formula; space group; case; experiment; functional; result
CdI2-type tin diselenide; -; (0001) surface; -; r2SCAN+rVV10; ionization potential (IP) 6.33 eV
InGeSe3; P-31m, trigonal; -; -; r2SCAN+rVV10; "modulus of rigidity 18 GPa; Young modulus 45 GPa"
Tl6MgCl8; Fm-3m, cubic; -; -; DD-RSH-CAM with spin-orbit coupling; calculated band gap E_g 4.13 eV
Ti6MoRh5; Cmmm; -; -; r2SCAN; "modulus of rigidity 59 GPa; Young modulus 162 GPa"
chalcopyrite silver gallium telluride; -; -; -; the study of doping limits (r2SCAN+rVV10, against HSE06's band edges); "p-type doping limit above the VBM -0.29 eV; depth of the n-type pinning level below the bottom of the conduction band 0.531 eV"
Ruddlesden–Popper Sr4Ti3O10; -; -; Sr4Ti3O10 (I4/mmm): band gap 3.39 eV (film, 49.3 nm, in the basal plane, ellipsometry and reflectivity); HSE06; calculated band gap E_g 3.36 eV
CuAl3As2Se2; P-4m2, tetragonal; -; -; r2SCANh; mean atomic volume 22.2 Å³ per atom
Cu4Se5S; Pmmn; -; -; r2SCAN; magnetic moment per atom 0.00 Bohr magnetons per atom
BiCuTe2; Pnma, orthorhombic; -; -; r2SCAN+D4; bulk modulus K 40 GPa
InSnCl3; R-3, rhombohedral; -; -; rev-vdW-DF2; "density 3.65 g/cm³; formation energy with respect to competing phases 31 meV per atom"
NbSe (niobium monoselenide); P63/mmc, hexagonal; -; -; r2SCAN+rVV10; formation enthalpy -0.70 eV/atom
ordered Hg0.2Cd0.8Te; I-4, tetragonal; neutral Vac_Te; -; r2SCAN+rVV10; vacancy-induced Δμ_tot 0.00 μ_B
Zn2GeSe4; I-4, tetragonal; -; -; HSE06; calculated lowest direct bandgap 2.05 eV
Mg14CdFeSi8O32; P-1, triclinic; -; -; r2SCAN+U; "density 3.51 g/cm³; formation energy with respect to competing phases 10 meV per atom"
K10O3I4; I4/mmm; -; -; r2SCAN; bulk modulus K 19 GPa
Bi16Mg7PtO48; Fmmm; -; -; r2SCANh; magnetic moment per atom 0.00 Bohr magnetons per atom
YbCoO3; Pnma; -; -; r2SCAN; calculated lowest direct bandgap 0.31 eV
Pt2Al; Pnma, orthorhombic; -; -; r2SCAN; lowest antisite pair formation energy 1.70 eV
Co2PdNb4Se12; C2/m, monoclinic; (40-1) surface, without spin polarization; -; r2SCAN+rVV10; surface energy σ 0.29 J/m²
Na3WN3; Cc; -; -; HSE06; calculated band gap E_g 2.88 eV
CuTa2Te4; C2/m; -; -; r2SCAN; bulk modulus K 68 GPa
Mg2TeO5; C2/c, monoclinic; -; -; HSE06; mean atomic volume 11.1 Å³ per atom
CsCl-type ruthenium monosilicide; Pm-3m, cubic; (110) surface; -; RPA, on RPBE's structures; E_ads^RPA(CO) -1.19 eV
hexagonal indium nitride; -; -; -; HSE06; magnetic moment per atom 0.00 Bohr magnetons per atom
TiSi2O6; C2/c, monoclinic; Al_Si; -; the study of a defect (r2SCAN, against HSE06's band edges, with one trapped carrier's self-interaction removed); "E_f(defect) at E_F = (E_V + E_C)/2 for the most favorable chemical potentials 0.98 eV; mid-gap defect formation energy minimised over sites and allowed chemical potentials 0.98 eV"
Rb2TaNiSe4; C2/c, monoclinic; -; -; HSE06; "calculated lowest direct bandgap 2.44 eV; calculated SOC-corrected band gap 2.41 eV"
LaInO3 (lanthanum indate); Pm-3m, cubic; -; -; HSE06; calculated band gap E_g 3.24 eV
CsCd(NO3)Cl2; P63/mmc, hexagonal; -; -; r2SCAN+rVV10; "density 3.36 g/cm³; formation energy with respect to competing phases 33 meV per atom; cohesive energy 3.48 eV/atom"
CuSb; P63/mmc, hexagonal; -; -; r2SCAN; mean atomic volume 19.3 Å³ per atom
Rb2HgSnSe4; I-42m; (110) surface; -; the study of adsorption in HSE06+D4 (starting from r2SCAN+rVV10's structures); adsorption energy ΔE_H calculated with HSE06+D4 0.99 eV
Ag16Ge7O20(CO4); P1, triclinic; -; -; HSE06; magnetic moment per atom 0.00 Bohr magnetons per atom
TiSnO4; I41md, tetragonal; -; -; r2SCAN; "density 5.66 g/cm³; formation energy with respect to competing phases 49 meV per atom; cohesive energy 5.77 eV/atom"